ScInSiGeO7 [#1], neutral lithium interstitial, 33-atom cell by r2SCAN+D3(BJ)-ATM → calculated largest gap near EF 3.683 eV, calculated HOMO-LUMO energy gap ΔEHL 0.000 eV
wurtzite beryllium oxide, lithium substituting for beryllium, under +2.4% of biaxial strain in the (0001) plane, 6.25% Li by PBE (remark: doubtful: the moment doesn't fit the electron count, so bands are partly filled on this k-mesh) → calculated largest gap near EF 6.907 eV, calculated HOMO-LUMO energy gap ΔEHL 0.000 eV [experiment: undoped BeO (P63mc): band gap 10.6 eV]
Ba2SrTi3O9 [#38], cesium substituting for barium (site 1 of 2), 1 in 4 by vdW-DF2 → calculated largest gap near EF 2.038 eV, calculated HOMO-LUMO energy gap ΔEHL 0.000 eV
stishovite (SiO2) [P42/mnm], F substituting for O, 25% F by PBEsol0 → calculated largest gap near EF 2.376 eV, calculated HOMO-LUMO energy gap ΔEHL 0.000 eV [experiment: undoped SiO2 (P42/mnm): optical gap 8.75 eV (single crystal, 290 K, optical absorption threshold)]
Cs3TeF [#221] by PBE+D3(BJ) → calculated largest gap near EF 2.037 eV, calculated HOMO-LUMO energy gap ΔEHL 2.037 eV
demicheleite-(Br) (BiSBr) [Pnma], Se substituting for S, 1 in 8 by HSE06@PBE → calculated largest gap near EF 2.540 eV, calculated HOMO-LUMO energy gap ΔEHL 2.540 eV [experiment: undoped BiSBr (SbSI type, Pnma): band gap 1.88 eV]
HfSnO4 [#31] by HSE06@PBE → calculated largest gap near EF 3.775 eV, calculated HOMO-LUMO energy gap ΔEHL 3.775 eV
SnGe2SiO8 [#3] by PBE0 → calculated largest gap near EF 4.846 eV, calculated HOMO-LUMO energy gap ΔEHL 4.846 eV
TiSiO4 [Cmmm] by LDA → calculated largest gap near EF 1.063 eV, calculated HOMO-LUMO energy gap ΔEHL 1.063 eV
RbMgBO3 [#194], germanium substituting for boron, 1 in 6 by HSE06@PBE → calculated largest gap near EF 2.540 eV, calculated HOMO-LUMO energy gap ΔEHL 2.089 eV, net spin magnetic moment per cell 1 Bohr magnetons, largest atomic spin magnetic moment 0.194 Bohr magnetons
ScCl3 [R-3], under +1.5% of biaxial strain in the (0001) plane by HSE06 → calculated largest gap near EF 5.233 eV, calculated HOMO-LUMO energy gap ΔEHL 5.233 eV
ordered Hf0.25Zr0.75O2 [#38], neutral hafnium antisite on the zirconium site (site 2 of 2), 24-atom cell by PBE0@PBE → calculated largest gap near EF 6.934 eV, calculated HOMO-LUMO energy gap ΔEHL 6.934 eV